| compound | symmetry | case | theory | cell volume per atom [Å³/atom] | measured |
|---|---|---|---|---|---|
| MnGaV2O8 | P-1 | - | r²SCAN+U | 12 | - |
| As₇Cd₄CeLiSr₄ | R3m, #160 | spin-restricted | r2SCAN meta-GGA | 26 | - |
| Sc2Hg2O | Fd-3m | - | r²SCAN+rVV10 | 20 | - |
| Zr₂CH₂ | P3̄m1, #164 | - | r2SCAN meta-GGA | 11 | - |
| BaSnTe₄Tl₂ | P4̄2₁c, #114 | - | r²SCAN+rVV10 | 35 | - |
| Ba₁₃GeO₁₄ | P2₁/m, #11 | - | r2SCAN meta-GGA | 21 | - |
| C₇Ta₁₃Ti | P3, #143 | - | r2SCAN meta-GGA | 14 | - |
| ordered RbIn₀.₅Al₀.₅Sn₂ | P2₁, #4 | - | r2SCAN meta-GGA | 32 | - |
| O₇PbTi₃ | Cm, #8 | - | HSE06 hybrid DFT | 12 | - |
| AuGaTi | R3m, #160 | - | r2SCAN meta-GGA | 18 | - |
| Be₆O₈Si | Pnma, #62 | - | r2SCAN meta-GGA | 8 | - |
| IrSSe₂Y | Pnma, #62 | - | HSE06+D3 | 19 | - |
| K2HfReO6 | Fm-3m | - | r²SCAN+rVV10 | 13 | - |
| KNbTe₂ | P6̄m2, #187 | - | r²SCAN+rVV10 | 28 | - |
| Os7RhSi8 | R3 | - | r2SCAN meta-GGA | 13 | - |
| Mg4SiAs | Cmmm | - | r2SCAN meta-GGA | 24 | - |
| LiPdTe2 | R-3m | - | r2SCAN meta-GGA | 23 | - |
| ThTeSe2 | P21/m | - | vdW-DF-cx | 30 | - |
| La₃O₁₄PrSn₄ | R3̄m, #166 | - | r2SCAN meta-GGA | 14 | - |
| NbRe₂Ta₂ | I4/mmm, #139 | - | r2SCAN meta-GGA | 17 | - |
| AgGa₂LiSe₄ | I4̄, #82 | - | HSE06+D3 | 23 | - |
| B₂O₅Si | C2, #5 | - | HSE06 hybrid DFT | 10 | - |
| As₂SnZn | P4̄2c, #112 | - | r²SCAN+rVV10 | 25 | As2SnZn (I-42d): volume 25.04 Å³/atom (diffraction) |
| FeO₄Pr | C2/c, #15 | - | r2SCAN meta-GGA | 12 | - |
| Cs₂Sn₂Zn₃ | I2₁3, #199 | - | HSE06 hybrid DFT | 40 | - |
| MgOY₃ | Pm3̄m, #221 | - | r2SCAN meta-GGA | 23 | - |
| SeTa | R3̄m, #166 | - | rev-vdW-DF2 | 21 | - |
| Y3Ru3Ga | Cmcm | - | r2SCAN meta-GGA | 21 | - |
| S₂Zr₉ | P2₁/c, #14 | - | r2SCAN meta-GGA | 21 | S2Zr9 (I41/amd): volume 20.77 Å³/atom (diffraction) |
| CdSbAs | I212121 | - | r²SCAN+rVV10 | 28 | - |
| KYCu2P2 | P-3m1 | - | r²SCAN+rVV10 | 20 | - |
| BaSr2AlP3 | Cmce | - | r²SCAN+rVV10 | 28 | - |